{"compound": "NaAlSeS", "space_group": "Pna21", "method": "DFT (r2SCAN)", "volume [Å³/atom]": 24}
{"compound": "KPH2", "space_group": "No. 11", "method": "r2SCAN+rVV10", "density [g/cm³]": 1.53, "energy above competing phases [meV/atom]": -54, "cohesive energy [eV/atom]": 2.64}
{"compound": "Na2Tl", "space_group": "No. 63", "method": "DFT-PBEsol", "resistivity at 300 K of a square wire 8 nm wide [μΩ cm]": 37.5}
{"compound": "molybdenum tetraphosphide (MoP4)", "space_group": "No. 15", "method": "DFT (r2SCAN)", "net moment [μB/atom]": 0.0}
{"compound": "Ta22Cd5C22", "space_group": "No. 139", "method": "DFT (r2SCAN)", "density [g/cm³]": 13.29, "energy above competing phases [meV/atom]": 36, "cohesive energy [eV/atom]": 7.68, "states at Fermi level [per eV per atom]": 0.31}
{"compound": "Bi2Sb2Te3", "space_group": "No. 166", "method": "rev-vdW-DF2", "volume [Å³/atom]": 33}
{"compound": "ScIn2P3S12", "space_group": "No. 5", "system": "treated as non-magnetic", "method": "r2SCAN+rVV10", "energy of formation [eV/atom]": -0.6}
{"compound": "Cs2CaGeCl6", "space_group": "No. 225", "method": "DD-RSH-CAM with spin-orbit coupling", "computed band gap [eV]": 6.1}
{"compound": "MgMnSeS", "space_group": "No. 25", "method": "hybrid DFT (HSE06)", "computed least direct gap [eV]": 3.57}
{"compound": "LuMgRhPt", "space_group": "No. 216", "method": "DFT-PBEsol", "volume [Å³/atom]": 17}
{"compound": "AgRhS2", "space_group": "P21/m", "method": "DFT (r2SCAN)", "net moment [μB/atom]": 0.0}
{"compound": "beta-silver(I) telluride", "observed": "density = 8.4 g/cm³ (hessite), cohesive energy = 2.82 eV per atom (heats of formation)", "method": "r2SCAN+rVV10", "density [g/cm³]": 8.45, "energy above competing phases [meV/atom]": -46, "cohesive energy [eV/atom]": 3.03, "states at Fermi level [per eV per atom]": 0.01}
{"compound": "HfMo2", "space_group": "No. 194", "observed": "HfMo2 (Fd-3m): volume = 18.13 Å³/atom (diffraction)", "method": "DFT (r2SCAN)", "volume [Å³/atom]": 18}
{"compound": "K2S3", "space_group": "Cmc21", "observed": "volume = 27.08 Å³/atom (diffraction)", "method": "r2SCAN+rVV10", "volume [Å³/atom]": 26}
{"compound": "Ba2HfO4", "space_group": "No. 139", "method": "DFT (r2SCAN)", "density [g/cm³]": 7.34, "energy above competing phases [meV/atom]": -10, "cohesive energy [eV/atom]": 6.54}
{"compound": "ε-molybdic oxide", "method": "DFT (r2SCAN)", "net moment [μB/atom]": 0.0}